Calculated properties

Task: estimate the vdW-DF-C09 result for Pb3SeO6 in Cmcm, #63 (remark: doubtful).
Answer: hole effective mass (harmonic mean over directions) 3.233 m_0

Task: estimate the HSE06 result for ZrTi3O8 in P-4m2, #115 ((110)-plane biaxial strain: -3.6%, cell clamped out of plane).
Answer: calculated electronic band gap 3.56 eV

Task: estimate the PBE result for CsCl-type LiPd in Pm-3m, #221 (remark: doubtful).
Answer: density 7.036 g/cm^3

Task: estimate the PW91 result for cubic CsPbBr3 (+1.6% uniaxial deformation along [111]) (remark: doubtful: the result may have an error that comes from the set-up or the analysis).
Answer: electron band mass 0.23 m_0

Q: What does r2SCAN give for VNiSi in F-43m?
A: The compression modulus is 191 GPa.

Task: estimate the PBEsol result for α-cristobalite GeO2 in P41212 (+2.4% biaxial strain in the (001) plane, other dimensions held).
Answer: mean nearest-neighbour distance 1.752 Å, shortest O–neighbor distance in the first coordination shell 1.752 Å and maximum distance from O to its first-shell neighbors 1.756 Å

Task: estimate the r2SCAN result for CdSnO2 in P4/nmm, #129 (under 4.5 GPa pressure).
Answer: volume per atom 18.6 Å^3/atom

Task: estimate the rev-vdW-DF2 result for Cd2SSe in P4/nmm (remark: doubtful).
Answer: electronic density of states near the Fermi level (within about 0.2 eV) 0.111 states/eV per atom

Q: What does PBE give for SrCaAu4As4 in C2/m, #12 (remark: doubtful: it includes the strain energy of another functional's geometry)?
A: The E_form is -0.46 eV per atom.

Task: estimate the PBEsol result for FeB-type YNi.
Answer: E_form -0.43 eV per atom

Task: estimate the MACE-MPA-0 (machine-learned potential) result for In3AsSb2 in Imm2, #44 (-0.75% uniaxial deformation along [100]).
Answer: strain energy 0.303 meV/atom and longitudinal stress in uniaxial tension (+) or compression (−) -0.386 GPa

Q: What does Stillinger-Weber (force field) give for HgZnTe2 in P3m1, #156?
A: The volume per atom is 30.9 Å^3/atom.

Q: What does PET-OMat-S (machine-learned potential) give for InAlN2 in P3m1, #156 (+3% uniaxial deformation along [0001])?
A: The strain energy is 9.373 meV/atom and the longitudinal stress in uniaxial tension (+) or compression (−) is 7.683 GPa.

Q: What does PBE give for Co5AlSi2 in Pbam, #55?
A: The volume per atom is 10.9 Å^3/atom.

Q: What does HSE06@PBE give for Lu4PO4Cl in C2/m, #12?
A: The calculated Eg (direct) is 1.341 eV.

Task: estimate the r2SCAN result for YAl4BN6 in P3m1.
Answer: hole effective mass (harmonic mean over directions) 0.910 m_0

Task: estimate the r2SCAN result for WNb2 in P-3m1, #164.
Answer: volume per atom 17.1 Å^3/atom

Task: estimate the PBE result for Rb2TaNbO6 in Pmm2 (at 20 GPa).
Answer: volume per atom 12.3 Å^3/atom

Task: estimate the PBEsol result for YSc3InN5 in Cm, #8 (ε_biax = -1% in the (010) plane).
Answer: maximum distance from N to its first-shell neighbors 2.400 Å and out-of-plane strain normal to (010) 0.530 %

Task: estimate the r2SCAN+D3(BJ) result for BAlNAs in Pmc21, #26.
Answer: hole effective mass (harmonic mean over directions) 0.251 m_0

Q: What does rev-vdW-DF2 give for W3ReS4Se4 in P3m1?
A: The electronic density of states near the Fermi level (within about 0.4 eV) is 0.243 states/eV per atom.

Task: estimate the r2SCAN result for WZ InP (+4.5% uniaxial deformation along [0001]).
Answer: volume per atom 26.5 Å^3/atom
Measurements on unstrained InP (F-43m) find a volume of 25.27 Å³/atom (diffraction).

Task: estimate the PBEsol result for Mo2Ni3P in P63/mmc, #194 (ε_biax = -0.75% in the (10-10) plane).
Answer: calculated electronic band gap 0.00 eV

Q: What does r2SCAN give for HfTi2SiO8 in Pm, #6?
A: The shortest Si–neighbor distance in the first coordination shell is 1.747 Å and the maximum distance from Si to its first-shell neighbors is 1.894 Å.